{"compound": "NiAl7", "space_group": "P-6m2", "method": "PET-OMat-S (machine-learned potential)", "elastic constant C44 [GPa]": 1.74, "Poisson's ratio (Hill average)": 0.440}
{"compound": "GaSc3O6", "space_group": "R3", "method": "SevenNet-0 (machine-learned potential)", "volume [Å³/atom]": 11}
{"compound": "Li3Cl2I", "space_group": "I4/mmm", "method": "PET-OMAD-S (machine-learned potential)", "volume [Å³/atom]": 20}
{"compound": "WMoO6", "space_group": "Cmcm", "system": "Ta replacing W (Ta_W), 1 out of 4", "method": "rSCAN", "remark": "doubtful: it includes the strain energy of another functional's geometry", "substitution energy [eV]": -0.6}
{"compound": "tetragonal FeTe", "system": "2D sheet, N = 2 layers", "method": "rev-vdW-DF2", "magnetic moment [μB/atom]": 1.0}
{"compound": "CoCO3", "space_group": "R-3c", "method": "r²SCAN", "remark": "not the ground state", "lattice constant a [Å]": 4.658, "lattice constant c [Å]": 14.76, "expt.": "a = 4.66, c = 15.08 Å (G0_1 type)"}
{"compound": "Ge4SeS3", "system": "2D sheet", "method": "WC", "ionization potential [eV]": 4.6}
{"compound": "BiSeBr", "space_group": "Pnma", "system": "neutral H in an interstitial position (H_i), relative to the pure elements, supercell of 24 atoms", "method": "PET-OMAD-S+D3(BJ) (machine-learned potential)", "formation energy [eV]": 0.8}
{"compound": "Mg2Zn3O5", "space_group": "Cm", "method": "PBE+D3(BJ)", "remark": "doubtful: it includes the strain energy of another functional's geometry", "formation energy [eV/atom]": -1.9}
{"compound": "Mg3ZnO4", "space_group": "Pm-3m", "method": "r²SCAN", "remark": "doubtful: it includes the strain energy of another functional's geometry", "energy of mixing from MgO and ZnO in the Fm-3m structure [meV/atom]": -4.052}
{"compound": "ZnSiN2", "space_group": "P3m1", "system": "neutral Zn vacancy (V_Zn), 36-atom supercell, -0.75% in-plane biaxial strain, (0001)-oriented in the ordered crystal's frame, pure-element reservoirs", "method": "LDA", "remark": "doubtful: it includes the strain energy of another functional's geometry", "formation energy [eV]": 3.5}
{"compound": "Ta2Nb4N3", "space_group": "C2/m", "method": "PET-MAD-S 1.6 (machine-learned potential)", "volume [Å³/atom]": 13}
{"compound": "(110)-oriented sphalerite ZnSe surface", "system": "film 12.0 angstroms in thickness", "method": "GGA-PBE", "electron affinity [eV]": 4.0, "expt.": "electron affinity = 4.12 eV ((110) face, photoemission ionisation energy minus band gap)"}
{"compound": "(11-20)-oriented Ga3AlAs4 surface", "space_group": "P3m1", "system": "film 10.0 angstroms in thickness", "method": "HSE06@PBE", "ionization potential [eV]": 5.6}
{"compound": "(110)-oriented FeNi2Zn surface", "space_group": "Pmmm", "system": "film 8.1 angstroms in thickness", "method": "MACE-MPA-0 (machine-learned potential)", "surface energy [J/m2]": 1.6}
{"compound": "(100)-oriented Sr2ZrTiO6 surface", "space_group": "I4/m", "system": "film 11.1 angstroms in thickness", "method": "LDA", "mean distance to the nearest neighbour [Å]": 2.026, "distance between the film's outermost nuclei [Å]": 10.27, "shortest distance between two atoms [Å]": 1.751}
{"compound": "MgNSe3", "space_group": "R-3", "system": "2D sheet, 1L", "method": "LDA", "electron affinity [eV]": 5.6}
{"compound": "CaMg", "system": "(11-20) film, about 7 Å thick ({110} on the underlying cubic axes), with Sr for the outermost Ca", "method": "GGA-PBE", "mean distance to the nearest neighbour [Å]": 3.326, "height between the outermost atoms [Å]": 6.315, "distance from a replaced site to the nearest atom of the rest of the film [Å]": 3.639}
{"compound": "BiSb3Se2Te4", "space_group": "Cm", "system": "2D sheet, N = 2 layers", "method": "PBE+D3(BJ)", "ionization potential [eV]": 4.8}
{"compound": "FeS", "system": "2D sheet", "method": "GGA-PBE", "work function [eV]": 4.8}
{"compound": "CsRbCd2Br6", "space_group": "Fm-3m", "method": "GGA-PBEsol", "remark": "doubtful", "hole mass (harmonic mean over directions) [m_e]": 0.469}
{"compound": "Ba2CaOsO6", "space_group": "Fm-3m", "system": "N replacing O (N_O), x_N = 16.7%", "method": "GGA-PBEsol", "density of states within about 0.4 eV of the Fermi level [states/eV per atom]": 0.286, "spin polarisation near the Fermi level [%]": 12.77, "net spin moment of the cell [μB]": 0.457, "largest spin moment on one atom [μB]": 0.259}
{"compound": "Ni3IrSi4", "space_group": "Pm", "system": "neutral Ir-on-Ni antisite (site 2 of 3), 32-atom cell", "method": "r²SCAN", "density of states within about 0.4 eV of the Fermi level [states/eV per atom]": 0.257}
{"compound": "hcp Ti", "system": "neutral H in an interstitial position (H_i), 36-atom supercell", "method": "GGA-PBEsol", "largest shift of a host atom [Å]": 0.042}